Computed values

Task: estimate the DFT-PBEsol result for TaWTiRu (space group F-43m).
Answer: B0 248 GPa

Task: estimate the DFT-PBEsol result for MgZn3S2Te2 (space group Pm).
Answer: B0 55 GPa

Q: What does DFT-PBEsol give for HfTaNb4N6 (space group P-6m2)?
A: The B0 is 333 GPa.

Q: What does DFT (r2SCAN) give for SrLuCuS3 (space group Cmcm)?
A: The B0 is 63 GPa.

Task: estimate the PET-OMAD-S (machine-learned potential) result for Ca3Sn2Cu2As4 (space group P-3m1).
Answer: B0 47 GPa

Q: What does PET-OMAD-S (machine-learned potential) give for CuAu-ordered Ga2AsSb (space group P-4m2)?
A: The B0 is 54 GPa.

Q: What does DFT-PBEsol give for Sr2ScLaIr (space group P4/mmm)?
A: The B0 is 38 GPa.

Q: What does hybrid DFT (HSE06) give for Zn2Pb2Bi3As (space group C2)?
A: The B0 is 39 GPa.

Task: estimate the DFT-PBEsol result for Mg6HfO8 (space group Fm-3m).
Answer: B0 131 GPa

Q: What does MACE-MPA-0 (machine-learned potential) give for CdGeTeO6 (space group P312)?
A: The B0 is 116 GPa.

Task: estimate the DFT (r2SCAN) result for Ta2WMo (space group F-43m).
Answer: B0 249 GPa

Q: What does DFT-PBEsol give for CsRbAu2O4 (space group Amm2)?
A: The B0 is 30 GPa.

Task: estimate the PET-MAD-S 1.6 (machine-learned potential) result for Ta3NbW4 (space group Cmmm).
Answer: B0 178 GPa

Q: What does MACE-MPA-0 (machine-learned potential) give for CoMnCr4Se8 (space group F-43m) (remark: not the ground state)?
A: The B0 is 65 GPa.

Q: What does PET-OMat-S (machine-learned potential) give for IrSi2 (space group Cmce)?
A: The B0 is 180 GPa.

Q: What does rigid-ion Morse (force field) give for ZrGeO4 (space group Cmmm)?
A: The B0 is 275 GPa.
As measured, ZrGeO4 (I41/a) has a bulk modulus of 238 GPa (high-pressure angle-dispersive powder X-ray diffraction).